Task: estimate the r2SCAN result for W2MoC3 in P-6m2, No. 187.
Answer: bulk modulus 390 GPa

Q: What does PBEsol give for xenotime-type LuAsO4?
A: The bulk modulus is 147 GPa.

Q: What does PET-OMAD-S (machine-learned potential) give for HfZrN2 in P-6m2, No. 187?
A: The bulk modulus is 236 GPa.

Task: estimate the PBEsol result for Na4H3F in Pm-3m, No. 221.
Answer: bulk modulus 30 GPa

Task: estimate the PBEsol result for Nb2RuC in P63/mmc, No. 194.
Answer: bulk modulus 257 GPa

Q: What does PBEsol give for fcc La in Fm-3m?
A: The bulk modulus is 27 GPa.
In the lab, it shows a bulk modulus of 24.8 GPa (fcc).

Task: estimate the PET-OMat-S (machine-learned potential) result for HfVMoC2 in R3m, No. 160.
Answer: bulk modulus 220 GPa

Q: What does PBEsol give for Li4HI3 in Pm-3m, No. 221?
A: The bulk modulus is 23 GPa.

Task: estimate the PBEsol result for L12 ScAl3 in Pm-3m.
Answer: bulk modulus 92 GPa
When ScAl3 (Pm-3m) is measured, the bulk modulus is 91.5 GPa (L12 ordered cubic, 298 K).

Q: What does PET-MAD-S 1.6 (machine-learned potential) give for SnSi5 in I-4m2, No. 119?
A: The bulk modulus is 77 GPa.

Task: estimate the PBEsol result for rock-salt TaC in Fm-3m (at 2 GPa).
Answer: bulk modulus 356 GPa
When TaC (Fm-3m) at ambient pressure is measured, the bulk modulus is 330 GPa (298 K, isothermal).

Q: What does PBEsol give for AlBNSb in R3m?
A: The bulk modulus is 116 GPa.

Task: estimate the PET-OMAD-S (machine-learned potential) result for NiRuAl2 in Fm-3m, No. 225.
Answer: bulk modulus 183 GPa

Q: What does PBEsol give for β-LiPb?
A: The bulk modulus is 36 GPa.

Q: What does PET-OMAD-S (machine-learned potential) give for SrAgP in P63/mmc?
A: The bulk modulus is 60 GPa.

Task: estimate the PBEsol result for TiSiC2 in P3m1.
Answer: bulk modulus 180 GPa

Task: estimate the PET-OMAD-S (machine-learned potential) result for face-centered cubic K.
Answer: bulk modulus 3 GPa
In the lab, K (Im-3m) shows a bulk modulus of 3.2 GPa (300 K).

Task: estimate the PBEsol result for TiAgGa2 in P4/mmm, No. 123.
Answer: bulk modulus 121 GPa

Task: estimate the PBE result for ZnSe.
Answer: bulk modulus 57 GPa
In the lab, it shows a bulk modulus of 62.4 GPa (zincblende).

Task: estimate the PET-OMAD-S (machine-learned potential) result for HfPd2Al in Fm-3m, No. 225 (lattice fixed to that of HfCu2Al).
Answer: bulk modulus 252 GPa

Q: What does PBEsol give for Au2S in Pn-3m, No. 224?
A: The bulk modulus is 82 GPa.
Experimentally, it has a bulk modulus of 18.6 GPa (cubic cuprite-type, powder, 300 K, diamond-anvil cell synchrotron XRD).

Task: estimate the PET-OMAD-S (machine-learned potential) result for Mg2AgRh in Fm-3m, No. 225.
Answer: bulk modulus 94 GPa

Task: estimate the PET-OMAD-S (machine-learned potential) result for Ru2IrNi in P-6m2.
Answer: bulk modulus 303 GPa

Q: What does PET-OMAD-S (machine-learned potential) give for alpha-cristobalite SiO2 in P41212, No. 92 (at p = 1.5 GPa)?
A: The bulk modulus is 18 GPa.
When SiO2 (α-cristobalite (cristobalite I), P41212) at ambient pressure is measured, the bulk modulus is 11.5 GPa.

Q: What does PET-OMAD-S (machine-learned potential) give for SnSiO4 in I41md, No. 109?
A: The bulk modulus is 212 GPa.

Q: What does PET-OMAD-S (machine-learned potential) give for KF in Fm-3m, No. 225 (at p = 5 GPa)?
A: The bulk modulus is 57 GPa.
In experiments on KF (rock salt, Fm-3m) at ambient pressure, the bulk modulus is 31.13 GPa (298 K, adiabatic, from single-crystal constants, ultrasonic pulse).

Task: estimate the PET-OMAD-S (machine-learned potential) result for L10 CuPd.
Answer: bulk modulus 168 GPa

Q: What does PBEsol give for β-SnTe (at p = 1.5 GPa)?
A: The bulk modulus is 54 GPa.
In the lab, SnTe (cubic, Fm-3m) at ambient pressure shows a bulk modulus of 43.5 GPa (300 K).

Q: What does PBEsol give for NiAs-type NiTe in P63/mmc, No. 194?
A: The bulk modulus is 119 GPa.
Experimentally, it has a bulk modulus of 103 GPa.

Task: estimate the PET-OMAD-S (machine-learned potential) result for TlBiS2 in R-3m, No. 166.
Answer: bulk modulus 43 GPa
When it is measured, the bulk modulus is 37.65 GPa (powder, equation of state under pressure).

Task: estimate the PBEsol result for ScInN2 in P-4m2, No. 115 (ε_biax = +0.5% in the (001) plane).
Answer: bulk modulus 139 GPa

Task: estimate the PBEsol result for rock-salt CaSe (+0.75% [001] uniaxial strain).
Answer: bulk modulus 51 GPa
In experiments on unstrained CaSe (Fm-3m), the bulk modulus is 52 GPa (298 K, isothermal).